alpha-beryllium sulfate
functional: GGA-PBEsol
remark: doubtful
mean linear thermal expansion coefficient at 300 K: 14.38 10⁻⁶/K
thermal expansion coefficient along the c axis at 300 K: -4.834 10⁻⁶/K

2H graphite (carbon), at 2 GPa
functional: optB88-vdW
volume: 8.4 Å³/atom
lab value: C (P63/mmc) at ambient pressure: volume 8.82 Å³/atom (diffraction)

TaW2N3 in P-62m, no. 189
functional: MACE-MPA-0 (machine-learned potential)
elastic constant C44: 148.7 GPa
Poisson's ratio (Hill average): 0.331
longitudinal speed of sound in a polycrystal: 6.569 km/s
transverse speed of sound in a polycrystal: 3.299 km/s
elastic Debye temperature: 509.2 K

half-Heusler TiCoAs in F-43m
functional: PET-OMat-S+D3(BJ) (machine-learned potential)
formation energy: -0.88 eV/atom

Zr2VCN2 in P3m1, no. 156
functional: GGA-PBEsol
resistivity times mean free path, ρλ (in the basal plane): 11.34 10⁻¹⁶ Ω m²
resistivity times mean free path, ρλ (along c): 15.42 10⁻¹⁶ Ω m²
Poisson's ratio (Hill average): 0.240
longitudinal speed of sound in a polycrystal: 8.394 km/s
transverse speed of sound in a polycrystal: 4.912 km/s
elastic Debye temperature: 731.5 K

MgZnSe2 in P3m1, no. 156
functional: GW (G₀W₀@PBE)
computed smallest direct gap: 2.823 eV

In2PAs in R-3m, no. 166
functional: PET-OMat-S (machine-learned potential)
shear modulus (Hill average): 27.82 GPa
Young's modulus (Hill average): 72.23 GPa
elastic constant C11: 96.59 GPa
elastic constant C12: 37.56 GPa
elastic constant C13: 45.18 GPa
elastic constant C33: 87.62 GPa

GeSiC2 in R3m, -3.6% biaxial strain in the (11-20) plane
functional: GGA-PBEsol
bulk modulus: 233 GPa

W (tungsten)
functional: GGA-PBEsol
volume: 15.7 Å³/atom
lab value: volume 15.85 Å³/atom (diffraction)

SrPbW2O8 in I-4
functional: PET-OMAD-S (machine-learned potential)
shear modulus (Hill average): 26.42 GPa
Young's modulus (Hill average): 70.42 GPa
highest zone-centre vibration of the computed cell: 897.1 cm⁻¹
energy of mixing from PbWO4 and SrWO4 in the I41/a structure: -0.284 meV/atom
Poisson's ratio (Hill average): 0.333
longitudinal speed of sound in a polycrystal: 3.755 km/s

La3PbTe4 in Pm-3m, no. 221
functional: rev-vdW-DF2
volume: 34.8 Å³/atom

TiMoN2 in P-6m2, no. 187
functional: GGA-PBEsol
resistivity at 300 K: 56.6 μΩ cm

BaCd2As2 in C2/m, no. 12
functional: GGA-PBEsol
bulk modulus: 52 GPa

InB2N2P in I-4m2, no. 119
functional: MACE-MPA-0 (machine-learned potential)
remark: doubtful: it relaxed to a cell whose proportions differ from the given one's by over 8%; without LO-TO splitting
highest zone-center phonon: 653 cm-1

MgGeN2 in R3m, +1.2% biaxial strain in the (0001) plane
functional: GGA-PBEsol
elastic Debye temperature: 577.5 K

SrCaW2O8 in I-4, no. 82
functional: GGA-PBEsol
density: 6.308 g/cm³
mean distance to the nearest neighbour: 1.915 Å
lattice constant a: 5.331 Å
lattice constant c: 11.55 Å
mean distance from Ca to its 8 nearest neighbours: 2.479 Å
mean distance from Sr to its 8 nearest neighbours: 2.538 Å

TaNb3 in Fm-3m, no. 225
functional: PET-OMAD-S (machine-learned potential)
bulk modulus: 154 GPa

RuCu in P-6m2, no. 187
functional: PET-MAD-S 1.6 (machine-learned potential)
remark: without LO-TO splitting
highest zone-center phonon: 244 cm-1

Sr2ZnN2 in I4/mmm, no. 139, at 20 GPa
functional: LDA
computed smallest direct gap: 0.550 eV

α-molybdenum diboride in P6/mmm, no. 191
functional: PET-MAD-S 1.6 (machine-learned potential)
remark: without LO-TO splitting
highest zone-center phonon: 843 cm-1

Lu3InP in Pm-3m, no. 221
functional: GGA-PBEsol
formation energy: -0.67 eV/atom

Cu (copper)
functional: LDA
bulk modulus: 201 GPa
lab value: bulk modulus 140 GPa (cold-drawn)

PtCoO2 in R-3m, no. 166, +3% biaxial strain in the (0001) plane
functional: GGA-PBEsol
lattice constant a: 2.895 Å
lattice constant c: 17.43 Å
density: 11.26 g/cm³
mean distance to the nearest neighbour: 1.928 Å
shortest distance from Pt to its first shell of neighbours: 1.979 Å
longest distance from Pt to its first shell of neighbours: 1.979 Å
lab value: unstrained PtCoO2 (delafossite, R-3m): a = 2.823, c = 17.808 Å (hexagonal setting, powder XRD)

inverse perovskite Ba3PbO
functional: GGA-PBEsol
shear modulus (Hill average): 26.65 GPa
Young's modulus (Hill average): 65.35 GPa
elastic constant C11: 73.13 GPa
elastic constant C12: 23.11 GPa
elastic constant C44: 27.80 GPa
Poisson's ratio (Hill average): 0.226